We ran PET-OMat-S (machine-learned potential) on LiSc₂Ga₂ [P4/mbm] (ε_biax = +1.2% in the (100) plane) and found that its average volume per atom is 19.7 Å³/atom. We ran MACE-MPA-0 (machine-learned potential) on hcp cobalt metal and found that its average volume per atom is 10.9 Å³/atom. In the lab, Co (P63/mmc) shows a volume of 11.07 Å³/atom (diffraction). We ran GGA-PBE on SnGeSi₆ [P4̄2m] (pressurized to 0.5 GPa) (remark: without LO-TO splitting) and found that its highest-frequency Γ mode without LO–TO splitting is 461 cm⁻¹. We ran GGA-PBE on ScGaAlN₃ [P3m1] and found that its bulk modulus K is 215 GPa. When InNiO3 [P4mm] is calculated with GGA-PBE (remark: not the ground state), the mass density is 6.241 g/cm³, the mean nearest-neighbour (NN) spacing is 1.952 Å, the cell parameter a is 3.614 Å, the c is 4.514 Å and the average of the 4 shortest interatomic distances from the In site is 2.247 Å. When KLiTa₂O₆ [R3] (ε_biax = +1.5% in the (0001) plane) is calculated with GGA-PBEsol, the softest optical mode frequency at q = 0 (negative if unstable) is -32.41 cm⁻¹, the ε∞ (isotropic average) is 5.016, the directionally averaged long-wavelength refractive index is 2.240 and the birefringence (ne − no) is -0.065. When K₂ScTa₂O₈ [P4/mmm] is calculated with MACE-MPA-0 (machine-learned potential), the enthalpy of formation is -2.50 eV/atom. When In₃GaSb₄ [R3m] (uniaxial strain ∥ [0001]: +2.25%) is calculated with GGA-PBE, the average volume per atom is 35.4 Å³/atom.